Simulation summary

Task: estimate the r2SCAN result for BSb in No. 136.
Answer: cell volume per atom 19.1 Å³ per atom

Q: What does r2SCAN+D4 give for C2N2Se3 in Pnma (at 1 GPa) (remark: doubtful)?
A: The hole eff. mass (directional harmonic avg.) is 1.262 m_0.

Task: estimate the r2SCAN result for Lu<sub>2</sub>Sr<sub>3</sub>O<sub>5</sub>Te in No. 123.
Answer: second-order elastic constant C<sub>13</sub> 41.38 GPa, second-order elastic constant C<sub>33</sub> 95.77 GPa, second-order elastic constant C<sub>44</sub> 28.09 GPa, Poisson's ratio from the Hill-averaged bulk and shear moduli 0.297, longitudinal acoustic velocity (polycrystalline average) 4.479 km s⁻¹ and v<sub>t</sub> (polycrystal) 2.406 km s⁻¹

In experiments on TaYN2O (alloy, Pnma), the band gap is 2.1 eV (diffuse reflectance).
Q: What does DD-r2SCANH give for TaYN<sub>2</sub>O in No. 154?
A: The theoretical band-gap energy is 2.95 eV.

Q: What does PBEsol give for VFeCoNi in Pmmm (on the lattice of VFeCoAg) (remark: doubtful)?
A: The magnetic moment is 0.46 μ_B/atom.

Q: What does HSE06 give for Mn<sub>8</sub>CdCaAs<sub>4</sub> in No. 10?
A: The theoretical band-gap energy is 0.00 eV.

When BaSi2 (Pnma) is measured, the smallest direct gap is 1.39 eV (film, 500 nm, 295 K, direct absorption edge from photocurrent spectrum).
Q: What does HSE06 give for BaSi2 in P4332 (at 3 GPa)?
A: The theoretical smallest direct gap is 0.360 eV.

Q: What does HSE06 give for LaCoAl6 in P4/mmm (on the lattice of LaCoGa6)?
A: The density of states within about 0.2 eV of the Fermi energy is 0.320 states/eV per atom, the G<sub>H</sub> is 59.88 GPa, the Hill-averaged Young's modulus is 150.1 GPa, the second-order elastic constant C<sub>11</sub> is 181.7 GPa, the second-order elastic constant C<sub>12</sub> is 46.03 GPa and the second-order elastic constant C<sub>13</sub> is 64.84 GPa.

Q: What does PBEsol+D3 give for In2BiAs in P-4m2?
A: The cell volume per atom is 31.9 Å³ per atom.

Q: What does HSE06 give for MnLiNa<sub>2</sub>H<sub>6</sub> in No. 164?
A: The maximum local spin moment is 2.100 μ_B.

As measured, Co0.5Mn0.5B (alloy, Pnma) at ambient pressure has a saturation moment per atom of 0.4245 μB (VSM).
Task: estimate the r2SCAN result for MnCoB2 in Pmc21 (at 8 GPa).
Answer: magnetic moment 0.56 μ_B/atom

Task: estimate the r2SCAN+rVV10 result for Mn<sub>2</sub>GeI<sub>6</sub> in No. 162.
Answer: second-order elastic constant C<sub>33</sub> 23.10 GPa, second-order elastic constant C<sub>44</sub> 5.97 GPa, maximum local spin moment 4.466 μ_B and Poisson's ratio from the Hill-averaged bulk and shear moduli 0.262

Q: What does HSE06 give for Al<sub>4</sub>Ti<sub>3</sub>Ru in No. 123?
A: The theoretical band-gap energy is 0.00 eV.

Task: estimate the HSE06 result for Pb<sub>5</sub>S<sub>2</sub>Se<sub>2</sub>Te in No. 12 (-2.25% uniaxial deformation along [010], cell otherwise fixed).
Answer: theoretical band-gap energy 0.73 eV

Measurements on NaCl (Fm-3m) find a shear modulus of 14.7 GPa (polycrystal, 98% dense) and a Young's modulus of 40 GPa (polycrystal, hot forged).
Q: What does MACE-MPA-0 (machine-learned potential) give for NaCl in No. 160?
A: The G<sub>H</sub> is 4.55 GPa, the Hill-averaged Young's modulus is 12.62 GPa, the second-order elastic constant C<sub>11</sub> is 26.45 GPa, the second-order elastic constant C<sub>12</sub> is 17.08 GPa, the second-order elastic constant C<sub>13</sub> is 14.31 GPa and the second-order elastic constant C<sub>33</sub> is 24.05 GPa.

Task: estimate the revTPSS result for Ag<sub>3</sub>Mn in No. 221 (remark: not the ground state).
Answer: formation energy from the elements 0.17 eV atom⁻¹

Q: What does HSE06 give for Ag2TiWO6 in R3, no. 146?
A: The theoretical band-gap energy is 3.63 eV.

Q: What does LDA give for InTlF<sub>6</sub> in No. 148 (at the lattice parameters of BiInF<sub>6</sub>)?
A: The B<sub>0</sub> is 47 GPa.

Q: What does WC give for CaTaNO2 in P4mm?
A: The cell volume per atom is 13.1 Å³ per atom.

Q: What does r2SCAN give for Sc4Pd2AgIn in R-3m (+1% equibiaxial strain in (11-20))?
A: The density of states within about 0.2 eV of the Fermi energy is 0.626 states/eV per atom, the E(ε) − E(0) is 1.508 meV/atom and the direction-averaged in-plane stress σ<sub>ip</sub> (positive for tension) is 1.286 GPa.

Task: estimate the PBEsol result for ZnAu<sub>2</sub>SiS<sub>4</sub> in No. 82 (remark: doubtful).
Answer: hole eff. mass (directional harmonic avg.) 0.875 m_0

Q: What does r2SCAN+SOC give for InPd<sub>5</sub> in No. 12?
A: The density of states within about 0.2 eV of the Fermi energy is 0.752 states/eV per atom.

Task: estimate the LDA result for ZnPt<sub>2</sub>Fe in No. 123.
Answer: cell volume per atom 13.3 Å³ per atom

Q: What does HSE06 give for PdTa<sub>4</sub> in No. 87?
A: The second-order elastic constant C<sub>33</sub> is 281.4 GPa, the second-order elastic constant C<sub>44</sub> is 74.35 GPa, the Poisson's ratio from the Hill-averaged bulk and shear moduli is 0.358, the longitudinal acoustic velocity (polycrystalline average) is 4.320 km s⁻¹, the v<sub>t</sub> (polycrystal) is 2.029 km s⁻¹ and the θ<sub>D</sub> from the mean sound velocity is 262.1 K.